| crystal | symmetry | case | theory | remark | V/N [A^3/atom] | observed |
|---|---|---|---|---|---|---|
| ZnTa2O6 | C2 | under biaxial strain of +1.2% in the (001) plane | DFT-PBEsol | - | 12.6 | unstrained ZnTa2O6 (Pbcn): volume = 11.32 Å³/atom (diffraction) |
| rock salt InN | Fm-3m | - | CHGNet 0.3.0 (machine-learned potential) | - | 13.2 | InN (P63mc): volume = 15.39 Å³/atom (diffraction) |
| Sc4RuNi2Zn | R-3m | - | SevenNet-0 (machine-learned potential) | - | 16.9 | - |
| CaWMnP2 | I-4m2 | -2% uniaxial strain parallel to [100] | DFT-r2SCAN | doubtful | 17.8 | - |
| Hf3Se4Te2 | C2/m | pressurized to 2 GPa | r2SCAN+D3(BJ) | - | 25.7 | - |
| Cu4O3 | I41/amd | under biaxial strain of -1.6% in the (110) plane | DFT-r2SCAN | - | 11.8 | unstrained Cu4O3 (I41/amd): volume = 12.09 Å³/atom (diffraction) |
| Ir2RhSe8 | P-1 | - | DFT-r2SCAN | - | 19.8 | - |
| ordered LiTaSe0.5Te1.5 | P3m1 | pressurized to 1 GPa | DFT-PBEsol | - | 20.5 | - |
| AgCu5P | P4/mmm | under biaxial strain of +1.2% in the (100) plane | MACE-MPA-0 (machine-learned potential) | - | 13.8 | - |
| NaLiSc2S4 | P3m1 | -1.5% biaxial strain in the (0001) plane | PET-OMAD-S (machine-learned potential) | - | 18.3 | - |
| C18H12N4 | P-1 | - | HSE06+D3 | - | 10.8 | volume = 11.19 Å³/atom (295 K, diffraction) |
| ScAlO3 | R-3 | - | DFT-PBEsol | - | 9.7 | ScAlO3 (Pnma): volume = 9.30 Å³/atom (293 K, diffraction) |
| PdSe | P63/mmc | - | r2SCAN+rVV10 | - | 18.2 | PdSe (P42/mbc): volume = 19.50 Å³/atom (153 K, diffraction) |
| Zn7Cu | Fmmm | - | r2SCAN+rVV10 | - | 13.6 | - |
| MnCu5As | P4/mmm | at 5 GPa | DFT-PBEsol | - | 12.8 | - |
| Nb2VNi | Ama2 | +0.8% uniaxial strain parallel to [010] | DFT-PBEsol | - | 14.8 | - |